orthorhombic Cd6SSe5 [Cmmm], neutral interstitial H atom, vs. pure elements, 24 atoms/cell by r²SCAN → formation energy 0.7 eV
monoclinic Pt3Cu7 [C2/m] by HSE06 → calculated band gap 0.0 eV
tetragonal Ta2Si [I4/mcm], substitutional Pb on the Ta site, 1-in-16 replacement by MS-PBEl (remark: doubtful: it includes the strain energy of another functional's geometry) → substitution energy 3.6 eV
tetragonal HfMoN(100) surface [P4/nmm], 9.5 Å slab by HSE06 → density of states within about 0.2 eV of the Fermi level 0.404 states/eV per atom
tetragonal La2ScPt4Ga3 [P-4m2], neutral Sc-on-Pt antisite defect (site 2 of 3), periodic cell with 30 atoms by HSE06 → density of states within about 0.4 eV of the Fermi level 0.521 states/eV per atom
Cr3Si-type Nb3Rh, substitutional Mn on the Nb site, 1-in-24 replacement by r2SCAN+rVV10 (remark: doubtful: it includes the strain energy of another functional's geometry) → substitution energy 0.4 eV
monoclinic BaSbO3 [C2/m] by rSCAN (remark: doubtful: it includes the strain energy of another functional's geometry) → formation energy -2.3 eV/atom
tetragonal CoPdSi [P4/nmm] by r²SCAN → density of states within about 0.2 eV of the Fermi level 0.681 states/eV per atom
MgZn3S3Te [Pm], Li substituting for Zn (site 3 of 3), 16.7% Li by B3PW91 → calculated gap between filled and empty levels 0.000 eV
trigonal AcIrCoO6 [P312] by PBEsol → spin polarisation near the Fermi level -5.93 %, largest spin moment on one atom 0.812 μB
Y8Si5As [I-4], neutral Y vacancy (site 1 of 2), 28-atom cell, from the pure elements by OFR2 (remark: doubtful: it includes the strain energy of another functional's geometry) → formation energy 2.8 eV
orthorhombic BaGa2B2O7 [Cmcm], neutral B vacancy, periodic cell with 24 atoms by LDA → net spin moment of the cell 2.999 μB, largest spin moment on one atom 0.787 μB
tetragonal Ta4CoP [I422], substitutional As on the P site, 1-in-4 replacement by HSE06 → density of states within about 0.4 eV of the Fermi level 0.352 states/eV per atom
orthorhombic ScSeCl [Pmmn], sheet, 3L by GW (G0W0@r2SCAN) → calculated band gap 3.1 eV
Ti2TaFe [P4/mmm], (110) surface, 6.3 Å film by HSE06 → calculated band gap 0.0 eV
TiAu2Al [P4/mmm] by r²SCAN → density of states within about 0.2 eV of the Fermi level 0.462 states/eV per atom, mean Fermi velocity 6.124 10⁵ m/s, spin polarisation near the Fermi level 20.41 %, largest spin moment on one atom 0.852 μB
monoclinic Pb8S5Se3 [Pm], substitutional As on the S site (site 2 of 5), 1-in-10 replacement by r2SCAN+rVV10+SOC (remark: doubtful: it includes the strain energy of another functional's geometry) → substitution energy 1.6 eV
monoclinic MoPt2S5Te [Cm] by rev-vdW-DF2 → volume 21 Å³/atom
orthorhombic Cu3PSe4 [Pmn2_1], substitutional Te on the P site, 1-in-4 replacement by HSE06 (remark: doubtful: a missing or small moment may come from starting with too little spin, or none) → calculated widest gap near the Fermi level 0.739 eV, calculated gap between filled and empty levels 0.000 eV [observed: undoped Cu3PSe4 (Pmn21): band gap 1.35 eV (optical band gap)]
Cu2HfSe2Te [C2/m] by PET-OMat-S (machine-learned potential) → volume 23 Å³/atom
V2AlC MAX phase, substitutional Si on the vanadium site, 1-in-16 replacement by r2SCAN+SOC → density of states within about 0.4 eV of the Fermi level 0.522 states/eV per atom
orthorhombic Mg3In2Ga(010) surface [Cmmm], 6.8 Å slab by HSE06 (remark: doubtful) → work function 3.9 eV
monoclinic TaWMo2N4 [C2], neutral N vacancy (next to 3 Mo, 2 Ta and 1 W), periodic cell with 24 atoms by PBEsol → density of states within about 0.4 eV of the Fermi level 0.414 states/eV per atom
Sr3Pd3GaSn2 [Amm2] by LDA (remark: doubtful: it includes the strain energy of another functional's geometry) → energy of mixing from SrPdGa and SrPdSn in the P-62m structure 6.023 meV/atom
Ag2SnTe3 [Fdd2], Bi substituting for Te (site 1 of 3), 1 in 12 by HSE06 (remark: doubtful: it includes the strain energy of another functional's geometry) → substitution energy 1.0 eV
Zn2SiGeAs4 [Ama2] by PBEsol → formation energy -0.1 eV/atom
hexagonal RhNi3 [P6_3/mmc] by v2-sregTM → density of states within about 0.2 eV of the Fermi level 1.442 states/eV per atom, spin polarisation near the Fermi level -73.45 %, largest spin moment on one atom 0.836 μB
antifluorite Mg2Ge, neutral interstitial Cu atom, 24-atom simulation cell, Ge-rich chemical potentials by PET-MAD-S 1.6 (machine-learned potential) → formation energy 1.2 eV
orthorhombic Y2PtSi(010) surface [Amm2], 7.9 Å slab by r²SCAN → surface energy 1.4 J/m2
hexagonal Ti3Ni3Ge2Si [P-62m] by r²SCAN → volume 13 Å³/atom
tetragonal FeSi2 [P4/mmm], substitutional Ta on the Fe site, 1-in-8 replacement by PBEsol → density of states within about 0.4 eV of the Fermi level 0.489 states/eV per atom
monoclinic SnPb2Cd2S5 [Cm] by HSE06 → volume 25 Å³/atom